First-principles data

formula; space group; case; theory; remark; result; lab value
HfWTi2O8; P-4m2; Nb_W defect, 1 in 4; MS-B86bl; doubtful: it includes the strain energy of another functional's geometry; substitution energy E_sub -3.15 eV; -
K2Ti2O5; C2/m; (010) surface, 5.7 Å film; DFT-HSE06; -; "average nearest-neighbour interatomic distance 1.973 Å; vertical distance between the film's topmost and bottommost nuclei 4.715 Å; shortest interatomic distance 1.687 Å"; -
Sn2HfF8; C2/m; atomically thin sheet, 2 layers; rVV10; -; electron affinity χ 2.28 eV; -
PbAl2ZrO6; P-3m1; -; DFT-PBEsol; without LO-TO splitting; top zone-centre optical mode 915 1/cm; -
triuranium octoxide (U3O8); P-62m; Hf_U defect, 16.7% Hf; DFT-HSE06; doubtful; calculated largest Eg near the Fermi energy 2.793 eV; U3O8 (Amm2): band gap = 1.89 eV (film, UV-vis spectroscopy)
Y4ZnAl3; P4/mmm; (110)-oriented surface, 10.0 Å film; DFT (LDA); -; work function Φ 2.97 eV; -
Pd4AuIn3; P4/mmm; neutral V_In defect (site 3 of 3), 32-atom cell; DFT-r2SCAN; -; DOS within ~0.4 eV of EF 0.370 states/eV per atom; -
LaIrZn; Pnma; (100)-oriented surface, 10.6 Å film; DFT-HSE06; -; DOS within ~0.2 eV of EF 0.436 states/eV per atom; -